First-principles data

1. GeBi2Sb2Se7 (space group P3m1): LDA (remark: doubtful: it includes the strain energy of another functional's geometry) formation enthalpy -0.3 eV/atom
2. AlCHf2 (space group Imm2): MACE-MPA-0 (machine-learned potential) formation enthalpy -0.2 eV/atom
3. MnFeCo6 (space group P4/mmm), -1.6% biaxial strain in the (110) plane: PBEsol (remark: doubtful) calculated bandgap 0.0 eV
4. Y-Hf-Zr compound YHfZr2 (space group P3m1): r²SCAN calculated bandgap 0.0 eV
5. CsLiNbO6Ta (space group R3m): r²SCAN volume 14 Å3/atom
6. F5ORb2V (space group Cmcm): PBE+U magnetic moment 0.0 μ_B/atom
7. ZnTe (zinc telluride) (space group F-43m), +0.75% biaxial strain in the (001) plane: bond-order (force field) volume 28 Å3/atom; vs experimental value: unstrained ZnTe (F-43m): volume = 28.22 Å³/atom (diffraction)
8. In4NP2Sb (space group P-4m2), +4.5% shear strain between [001] and [100]: PBE strain energy Es 5.107 meV/atom, σ_shear 1.417 GPa
9. Al2NP (space group P3m1), +2% biaxial strain in the (0001) plane, other dimensions held: PET-OMat-S (machine-learned potential) (remark: without LO-TO splitting) maximum zone-center phonon frequency (no LO-TO splitting) 610 1/cm
10. stannite Cu2MnS4Sn (space group I-42m), +1% biaxial strain in the (110) plane: MACE-MPA-0 (machine-learned potential) strain energy Es 1.344 meV/atom, half-trace of the in-plane stress tensor (compression negative) 1.036 GPa
11. Mo3S2Se6W (space group Cm): r2SCAN+D3(BJ) shortest bond length from S to its first coordination sphere 2.401 angstrom, d_max from S to its first coordination shell 2.411 angstrom
12. γ-N4Si3 (space group Fd-3m): r2SCAN+D3(BJ) mean high-frequency relative permittivity 4.917, polarization-averaged long-wavelength refractive index 2.217, birefringence Δn (ne − no) 0.000; vs experimental value: N4Si3 (P63/m): electronic permittivity = 4; N4Si3 (amorphous): refractive index = 2.06 (at 436 nm)
13. LiInO2 (space group I41/amd), -1.2% biaxial strain in the (001) plane: PBE perpendicular strain ε⊥ along the (001) normal 2.374 %
14. rock-salt GeSe (space group Fm-3m): RPBE volume 24 Å3/atom; vs experimental value: GeSe (Pnma): volume = 22.57 Å³/atom (diffraction)
15. TaNbP4 (space group Cm): LDA calculated bandgap 0.0 eV
16. Ba8Bi4FN (space group C2/m), +1% uniaxial strain along [001]: LDA volume 36 Å3/atom